Calculated properties

Calculations on Al2ZnW (I-4m2) (+2% biaxial strain in the (001) plane, other dimensions held) with PET-OMat-S (machine-learned potential) yield a strain-induced change in total energy of 12.25 meV/atom and an average in-plane stress (tensile positive) of 6.220 GPa.
With r²SCAN+D4, we obtain for ordered ZnSe0.5Te0.5 (I-42d) a conduction-band effective mass of 0.12 m0.
Calculations on W2SiP (P4mm) with DFT-LDA yield a mean atomic volume of 13.6 Å³/atom.
With DFT (PBEsol), we obtain for ScSi2 (scandium disilicide) (P6/mmm) (on the lattice of YSi2) an average DOS within approximately ±0.2 eV of the Fermi level of 0.665 states/eV per atom and a Fermi-surface average of v_F of 5.771 10⁵ m/s.
With DFT (PBEsol), we obtain for RhNaCs2F6 (Fm-3m) (+4.5% biaxial strain in the (001) plane, other dimensions held) a calculated minimum direct energy gap of 1.804 eV.
Calculations on rock-salt YN (Fm-3m) (+3% uniaxial strain along [001]) with optB88-vdW yield a calculated bandgap energy of 0.21 eV. When unstrained YN (Fm-3m) is measured, the band gap is 1.5 eV.
With BEEF-vdW, we obtain for Mn2V3TaTi4 (Amm2) (+2% uniaxial strain along [100]) an average DOS within approximately ±0.2 eV of the Fermi level of 1.552 states/eV per atom, a strain-induced change in total energy of 2.646 meV/atom and a σ (uniaxial, tension positive) of 3.016 GPa.
Calculations on Al2In2NP3 (C2) (on the lattice of Ga2Al2NP3) with DD-RSH-CAM yield a calculated minimum direct energy gap of 1.369 eV.
With mBEEF, we obtain for Al2In4NSb5 (Pm) (remark: doubtful: it includes the strain energy of another functional's geometry) a formation enthalpy of -0.05 eV atom⁻¹.
With rSCAN, we obtain for CdKSb (P63/mmc) a directionally averaged hole effective mass (harmonic mean) of 0.073 m0.
With hybrid DFT (HSE06), we obtain for ZnY2Sb4 (P-4m2) a calculated bandgap energy of 0.00 eV.
Calculations on CuPd (R-3m) with hybrid DFT (HSE06) yield a calculated bandgap energy of 0.00 eV. Measurements on CuPd (Pm-3m) find a band gap of 0 eV (metallic, no gap).
Calculations on Au2CsF3 (Immm) with hybrid DFT (HSE06) (remark: doubtful: it relaxed to a cell whose proportions differ from the given one's by over 8%; without LO-TO splitting) yield a highest optical phonon frequency at Γ of 528 cm-1.
With HSE12s, we obtain for NiTaAs (P63/mmc) an average DOS within approximately ±0.2 eV of the Fermi level of 0.254 states/eV per atom.
Calculations on Sr4SbBiO (I4mm) with DFT (r2SCAN) yield a conduction-band effective mass of 0.24 m0.
With DFT (r2SCAN), we obtain for CuCdBa2 (R3m) a mean atomic volume of 41.3 Å³/atom.
With r²SCAN+D3(BJ), we obtain for BiSbO4 (I41/a) (remark: without LO-TO splitting) a highest optical phonon frequency at Γ of 720 cm-1. Measurements on BiSbO4 (C2/c) find a highest zone-centre phonon of 783 cm⁻¹ (powder, Raman).
With DFT (PBEsol), we obtain for Nb2HfN (P4/nmm) (+3% biaxial strain in the (001) plane) (remark: without LO-TO splitting) a highest optical phonon frequency at Γ of 584 cm-1.
With Tersoff (force field), we obtain for wurtzite beryllium oxide (+3.6% uniaxial strain along [1-100]) a mean atomic volume of 7.6 Å³/atom. In experiments on unstrained BeO (P63mc), the volume is 6.90 Å³/atom (diffraction).
With vdW-DF3-opt2, we obtain for TiMoSi3C5 (P3m1) a formation enthalpy of 0.02 eV atom⁻¹.
Calculations on Be2ZnCdS4 (Pm) (on the lattice of Be2ZnCdSe4) with hybrid DFT (HSE06) yield a calculated minimum direct energy gap of 3.079 eV.
With PBEsol+D3(BJ), we obtain for SnCdLi2S4 (I-42m) a conduction-band effective mass of 0.24 m0.
Calculations on Co2MnGe (Fm-3m) (-4.5% biaxial strain in the (001) plane) with r²SCAN+rVV10 yield a mean atomic volume of 11.0 Å³/atom.
Calculations on Cs3SO4H (P-43m) with MN15-L yield a directionally averaged hole effective mass (harmonic mean) of 0.672 m0.
Calculations on GaZn2Rh4Hf (P4/mmm) with PET-MAD-S 1.6 (machine-learned potential) yield a mean atomic volume of 14.3 Å³/atom.
With SevenNet-0 (machine-learned potential), we obtain for Ru3AlTa (Cmcm) (remark: without LO-TO splitting) a highest optical phonon frequency at Γ of 311 cm-1.
Calculations on TiOs2Ge (Fm-3m) with DFT (r2SCAN) (remark: without LO-TO splitting) yield a highest optical phonon frequency at Γ of 261 cm-1.
Calculations on Al3PAs2 (I-4m2) with DFT (PBEsol) yield a bulk modulus of 77 GPa.
With r²SCAN+D3(BJ), we obtain for MoTaCSe2 (P3m1) a formation enthalpy of -0.64 eV atom⁻¹.
With TPSSh, we obtain for PbAg2S3 (Cmc21) (remark: doubtful) a calculated minimum direct energy gap of 0.184 eV.
Calculations on ordered Zn0.5Hg0.5S (P3m1) with r²SCAN+SOC yield a conduction-band effective mass of 0.10 m0.
Calculations on SnZnCa (P63mc) (at 0.5 GPa) with PBEsol+D3(BJ) yield an average DOS within approximately ±0.2 eV of the Fermi level of 0.119 states/eV per atom.